Zn4RhNi in I4/mmm | DFT-PBEsol | phonon-limited resistivity at 300 K 8.3 μΩ cm
MgGeBi<sub>2</sub> in #122 | DFT-PBEsol | lowest optical phonon at the zone centre (negative if imaginary) 10.53 cm⁻¹
Al<sub>4</sub>GaP<sub>3</sub>As<sub>2</sub> in #160 | GW (G0W0@r2SCAN) | calculated smallest direct gap 2.843 eV
Ti3W in Immm | WC | density of states within about 0.2 eV of the Fermi level 1.386 states/eV per atom | mean Fermi velocity 2.652 10⁵ m/s
LaTi2Ir3 in P4/mmm | DFT-r2SCAN | lattice constant a 3.086 Å | lattice constant c 10.83 Å | density 13.06 g/cm³ | mean distance to the nearest neighbour 2.693 Å
Zn<sub>3</sub>AuCa<sub>2</sub> in #166 | r2SCAN+SOC | volume 19.7 Å³ per atom
In<sub>2</sub>Ag<sub>2</sub>MgSr in #164 | HISS | volume 25.2 Å³ per atom
SrCa3Bi6 in C2 | DFT-PBEsol | longitudinal speed of sound in a polycrystal 2.866 km/s | transverse speed of sound in a polycrystal 1.459 km/s | elastic Debye temperature 153.2 K
LaInO<sub>3</sub> (lanthanum indate) in #194, -2% uniaxial strain along [11-20] | MACE-MPA-0+D3(BJ) (machine-learned potential) | energy relative to the unstrained cell 2.450 meV/atom | uniaxial stress, positive in tension -2.472 GPa
L21 Co<sub>2</sub>FeGe | DFT-r2SCAN | lattice constant a 5.703 Å | density 8.821 g/cm³ | mean distance to the nearest neighbour 2.470 Å | shortest distance from Ge to its first shell of neighbours 2.470 Å | longest distance from Ge to its first shell of neighbours 2.470 Å; vs experiment: a = 5.738 Å (298 K)
IrAsTe in #31, +1% biaxial strain in the (100) plane | SCAN+rVV10 (remark: doubtful: the gap is so narrow that the bands may be crossed or inverted) | calculated band gap 0.03 eV
ZrMg<sub>3</sub> in #65 | LDA (VWN) | density of states within about 0.2 eV of the Fermi level 0.762 states/eV per atom | mean Fermi velocity 3.961 10⁵ m/s
CrB-type niobium monoboride in #63 | PBEsol+DMFT | largest lasting moment of a d shell in the paramagnet 0.055 μB | largest instantaneous moment of a d shell 1.683 μB | mass enhancement of the quasiparticles 1.070
B19 MoIr in Pmma | DFT (LDA) | density of states within about 0.2 eV of the Fermi level 0.670 states/eV per atom | mean Fermi velocity 5.793 10⁵ m/s
L12 CrPt3 in Pm-3m, +1.5% biaxial strain in the (110) plane | DFT-HSE06 | volume 15.1 Å³ per atom; vs experiment: unstrained CrPt3 (Pm-3m): volume 14.52 Å³/atom (diffraction)
Pb<sub>2</sub>Na<sub>2</sub>S<sub>3</sub> in #12, +1.5% uniaxial strain along [001], other dimensions held | DFT-PBEsol (remark: without LO-TO splitting) | highest zone-center phonon 246 cm⁻¹
CuAu-type copper indium sulfide, -0.5% biaxial strain in the (001) plane | DFT-HSE06 | volume 21.5 Å³ per atom; vs experiment: unstrained CuInS2 (I-42d): volume 21.20 Å³/atom (diffraction)
NbHfSe<sub>2</sub>Te<sub>2</sub> in #164 | r2SCAN+D3(BJ) | density 7.329 g/cm³ | mean distance to the nearest neighbour 2.741 Å | lattice constant a 3.714 Å | lattice constant c 12.98 Å | mean distance from the Nb site to its 6 nearest neighbours 2.644 Å
SnSiC in #164, +3% uniaxial strain along [1-100], other dimensions held | DFT-PBEsol (remark: without LO-TO splitting) | highest zone-center phonon 824 cm⁻¹
TaSi in #62, +0.5% uniaxial strain along [001] | r2SCAN+SOC | density of states within about 0.2 eV of the Fermi level 0.468 states/eV per atom | energy relative to the unstrained cell 0.413 meV/atom | uniaxial stress, positive in tension 1.719 GPa
InTi<sub>2</sub>Si in #123 | DFT-r2SCAN | phonon-limited resistivity at 300 K 31.1 μΩ cm
In<sub>2</sub>NaI<sub>3</sub> in #71 | DFT-PBEsol | static dielectric constant 17.3
Al<sub>2</sub>Li<sub>2</sub>Se<sub>3</sub>Te in #5 | PET-OMAD-S (machine-learned potential) | formation energy -0.95 eV per atom
GaLaCa<sub>2</sub>N in #123 | PET-MAD-S 1.6 (machine-learned potential) | elastic constant C44 39.15 GPa | Poisson's ratio (Hill average) 0.247 | longitudinal speed of sound in a polycrystal 5.084 km/s | transverse speed of sound in a polycrystal 2.948 km/s | elastic Debye temperature 339.1 K
Zn<sub>2</sub>Co in #164 | DFT-HSE06 | formation energy -0.07 eV per atom
InCa<sub>2</sub>IO<sub>6</sub> in #146 | DFT-PBEsol | formation energy -1.64 eV per atom
AlNbO<sub>4</sub> (aluminum niobate) in #30 | r2SCAN+D3(BJ)-ATM | volume 10.0 Å³ per atom
HgZn<sub>2</sub>STe<sub>2</sub> in #44, on the lattice of Cd2HgSTe2 | DFT-PBEsol | lowest optical phonon at the zone centre (negative if imaginary) 24.49 cm⁻¹
ScBaGeF in #129 | DFT-r2SCAN | lowest optical phonon at the zone centre (negative if imaginary) 52.35 cm⁻¹
t-hafnia, +1% uniaxial strain along [110] | DD-r2SCANH+SOC | calculated band gap 7.12 eV; vs experiment: unstrained HfO2 (amorphous): band gap 5.7 eV (electron energy loss spectroscopy)
In<sub>2</sub>NaKI<sub>2</sub>Br<sub>2</sub> in #10 | PET-OMAD-S (machine-learned potential) | volume 36.0 Å³ per atom
AuCs<sub>2</sub>I in #63 | DFT-r2SCAN | hole mass (harmonic mean over directions) 0.735 m_e